Simulation summary

At the EAM (force field) level, TiWAl2 (Cmmm) (remark: without LO-TO splitting) shows an ω_max(Γ) of 296 cm-1.
At the MACE-MPA-0 (machine-learned potential) level, Li4Au2CdSn (R3m) (remark: without LO-TO splitting) shows an ω_max(Γ) of 339 cm-1.
At the DFT (LDA) level, ordered AlP0.5Sb0.5 (P3m1) (-1% strain applied along the [11-20] axis) (remark: doubtful: the gap is so narrow that the bands may be crossed or inverted) shows a calculated min. direct gap of 0.144 eV.
According to DFT-PBE, VW2NbS8 (Pmm2) (+1% strain applied along the [100] axis) has a net magnetic moment μ of 0.12 μ_B/atom.
At the DFT-PBE level, iron dioxide (FeO2) (Fd-3m) shows a net magnetic moment μ of 0.67 μ_B/atom.
At the PBE+rVV10L level, NbAg (Cmmm) shows a formation energy from the elements of 0.25 eV atom⁻¹.
At the mBJ level, ScPb2NbO6 (Pmm2) ((010) plane strained biaxially by -3%, remaining dimensions unchanged) shows a calculated band-gap energy of 2.71 eV. Measurements on unstrained ScPb2NbO6 (alloy, Pm-3m) find a band gap of 3.2 eV (optical absorption edge).
At the DFT-r2SCAN level, B5P3As2 (R3m) shows an electron band mass of 0.31 m_e.
At the DFT-PBEsol level, ZnN2H4Se (P21) shows an atomic volume of 11.0 Å³ per atom.
According to DFT-PBEsol, In2AlBN4 (Cm) (constrained to the Ga2AlBN4 lattice) has an orientationally averaged effective hole mass (harmonic average) of 1.194 m_e.
At the DFT (LDA) level, bismuth selenide bromide (BiSeBr) (Pnma) (-1.6% strain applied along the [100] axis) shows an E_strained − E_unstrained of 0.305 meV per atom and a uniaxial tensile stress (negative in compression) of -0.215 GPa.
At the DFT-PBE level, ordered Pt2Ge1.5Si1.5 (P-6m2) (+2% strain applied along the [11-20] axis) shows a mean density of states in a window of roughly ±0.2 eV centred on E_F of 0.354 states/eV per atom, an E_strained − E_unstrained of 1.405 meV per atom and a uniaxial tensile stress (negative in compression) of 1.542 GPa.